NbWCN (Pmm2) / LDA / average DOS within approximately ±0.2 eV of the Fermi level 0.121 states/eV per atom
MoCo2 (Fd-3m) / PBEsol / average DOS within approximately ±0.2 eV of the Fermi level 1.679 states/eV per atom / spin polarization near the Fermi level -17.37 % / max. atomic spin moment ms 0.521 μ_B
B2 rhodium aluminide (Pm3̄m), external pressure of 10 GPa / PBE / average DOS within approximately ±0.2 eV of the Fermi level 0.242 states/eV per atom / average Fermi velocity 6.087 10⁵ m/s
In₂Al₃N₂As₃ (R3m) / optB88-vdW / average DOS within approximately ±0.2 eV of the Fermi level 0.089 states/eV per atom
YZrS₂ (R3̄m) / PBE / average DOS within approximately ±0.2 eV of the Fermi level 0.484 states/eV per atom / average Fermi velocity 7.160 10⁵ m/s
MoAlB MAB phase / PBEsol / average DOS within approximately ±0.2 eV of the Fermi level 0.239 states/eV per atom
W (tungsten) (Im3̄m) / LDA / average DOS within approximately ±0.2 eV of the Fermi level 0.466 states/eV per atom / average Fermi velocity 8.247 10⁵ m/s / Voigt–Reuss–Hill shear modulus 161.1 GPa / Young's modulus (Voigt–Reuss–Hill average) 417.1 GPa / c11 571.1 GPa / c12 223.1 GPa [measured: shear modulus 160 GPa (isotropic-solid value), Young's modulus 400 GPa (bcc), C11 501 GPa (bcc), C12 198 GPa (cubic, single crystal, 293 K)]
PtPdNi₂Si₄ (Pm), -2% (010) biaxial strain / LDA / average DOS within approximately ±0.2 eV of the Fermi level 0.304 states/eV per atom / strain energy 6.654 meV/atom / avg. in-plane stress (+ = tension) -4.147 GPa
Cu2In (Amm2) / PBE / average DOS within approximately ±0.2 eV of the Fermi level 0.298 states/eV per atom
TiPtNi (Imm2) / PBE / average DOS within approximately ±0.2 eV of the Fermi level 0.683 states/eV per atom / average Fermi velocity 3.189 10⁵ m/s
Ti3VWC5 (R3m), +1.5% shear strain between [0001] and [1-100] / PBE / average DOS within approximately ±0.2 eV of the Fermi level 0.401 states/eV per atom / strain energy 1.472 meV/atom / shear stress τ 3.128 GPa
FeCoAgPb (F4̄3m) / WC (remark: doubtful) / average DOS within approximately ±0.2 eV of the Fermi level 0.640 states/eV per atom / spin polarization near the Fermi level -46.28 %
hcp Rh (P63/mmc), -1% uniaxial strain along [0001] / r2SCAN / average DOS within approximately ±0.2 eV of the Fermi level 1.617 states/eV per atom / σ (uniaxial, tension positive) -3.322 GPa
β-cobalt / PBE / average DOS within approximately ±0.2 eV of the Fermi level 1.121 states/eV per atom / average Fermi velocity 3.838 10⁵ m/s / spin polarization near the Fermi level -73.62 % / max. atomic spin moment ms 1.625 μ_B [measured: Co (cubic close-packed (fcc), nanocrystalline, Fm-3m): ordered moment 1.8 μB (film, 21.6 nm, for Co, 300 K, SQUID magnetometry)]
Au₂PdIn (P4/mmm), -3% (001) biaxial strain / rSCAN / average DOS within approximately ±0.2 eV of the Fermi level 0.377 states/eV per atom / average Fermi velocity 7.994 10⁵ m/s
WP (tungsten phosphide) (P6̄m2) / PBEsol / average DOS within approximately ±0.2 eV of the Fermi level 0.379 states/eV per atom / average Fermi velocity 6.872 10⁵ m/s / Voigt–Reuss–Hill shear modulus 152.3 GPa / Young's modulus (Voigt–Reuss–Hill average) 382.2 GPa / c11 394.3 GPa / c12 145.3 GPa
SnZn2SeTe2 (P3m1) / r²SCAN+rVV10 / average DOS within approximately ±0.2 eV of the Fermi level 0.136 states/eV per atom
La₂FeAlO₆ (P4/mmm) / PBE / average DOS within approximately ±0.2 eV of the Fermi level 0.268 states/eV per atom / spin polarization near the Fermi level -56.73 %
elpasolite Rb₂KVF₆ / RPBE / average DOS within approximately ±0.2 eV of the Fermi level 0.758 states/eV per atom / spin polarization near the Fermi level 100 % / max. atomic spin moment ms 1.862 μ_B
Ba₃Al₂Si₂ (Immm) / r2SCAN / average DOS within approximately ±0.2 eV of the Fermi level 0.399 states/eV per atom
HfTaW₄ (F4̄3m), constrained to the HfZrW₄ lattice / PBE / average DOS within approximately ±0.2 eV of the Fermi level 0.468 states/eV per atom
CuSnO₂ (P4mm), constrained to the CdSnO₂ lattice / PBE+D3(BJ) / average DOS within approximately ±0.2 eV of the Fermi level 0.557 states/eV per atom / average Fermi velocity 2.596 10⁵ m/s
RuNi2Cu (R3m) / WC / average DOS within approximately ±0.2 eV of the Fermi level 1.289 states/eV per atom / average Fermi velocity 2.575 10⁵ m/s / spin polarization near the Fermi level -16.46 % / max. atomic spin moment ms 0.360 μ_B
PbMn4SeTe4 (R3m) / r2SCAN / average DOS within approximately ±0.2 eV of the Fermi level 0.148 states/eV per atom / spin polarization near the Fermi level -65.94 % / max. atomic spin moment ms 4.490 μ_B